crystal  space group  system  functional  remark  result  experiment
ordered LaAl0.5Ga0.5  Cmcm, no. 63  -  r2SCAN  -  formation energy per atom -0.59 eV/atom  -
CaAu2Al  P63/mmc  Ni substituting for Au, 6.25% Ni  HSE06  -  density of states within about 0.4 eV of the Fermi energy 0.321 states/eV per atom  -
BaIrPdIn2  Cmme, no. 67  point defect Zn_In (5-fold site), 1 out of 12  r2SCAN  -  a 6.653 angstrom; cell parameter along the b axis 6.607 angstrom; lattice constant c 10.80 angstrom; ⟨d_NN⟩ (dopant site, 5-fold coordination) 2.555 angstrom; change in average atomic volume -1.554 %  -
pyrochlore La2Sn2O7  -  point defect K_La, 1 out of 8  r2SCAN+D3(BJ)  -  total spin moment m_s of the cell 1.997 Bohr magnetons; maximum spin magnetic moment on a single atom 0.235 Bohr magnetons  -
Sn  Cmcm, no. 63  -  PET-OMat-S (machine-learned potential)  -  cell volume per atom 40.0 Å^3/atom  Sn (I41/amd): volume 27.06 Å³/atom (298 K, diffraction)
Zn2BiVO6  P-1, no. 2  -  r2SCAN-L  -  calculated largest gap near E_F 3.019 eV; calculated HOMO-LUMO energy gap ΔE_HL 3.019 eV  band gap 2.4 eV (powder, diffuse reflectance)
UOS  P4/nmm  (100) surface, 7.5 Å film  r2SCAN  doubtful: it includes the strain energy of another functional's geometry  surface formation energy 0.94 J/m²  -
LaRhP  P63/mmc, no. 194  -  LDA  -  density of states within about 0.4 eV of the Fermi energy 0.788 states/eV per atom  -
Ti5Ni4Pd2Al  Imm2, no. 44  -  r2SCAN  -  density of states within about 0.4 eV of the Fermi energy 0.842 states/eV per atom; spin polarization around the Fermi energy 9.74 %; maximum spin magnetic moment on a single atom 0.752 Bohr magnetons; ΔH_mix relative to Ti5Ni6Al (Immm) and Ti5Pd6Al (Immm) 7.941 meV atom⁻¹  -
TaSiTe  P4/nmm, no. 129  point defect Br_Te, 1 out of 8  LDA  -  density of states within about 0.4 eV of the Fermi energy 0.472 states/eV per atom  -
TaPd6Al  P4/mmm, no. 123  point defect Ta_Al^{0}, calculated in a cell of 32 atoms  r2SCAN  -  density of states within about 0.4 eV of the Fermi energy 0.499 states/eV per atom  -
Sr3Al2SnGe  Imm2, no. 44  point defect V_Ge^{0}, calculated in a cell of 35 atoms  HSE06  -  density of states within about 0.4 eV of the Fermi energy 0.303 states/eV per atom  -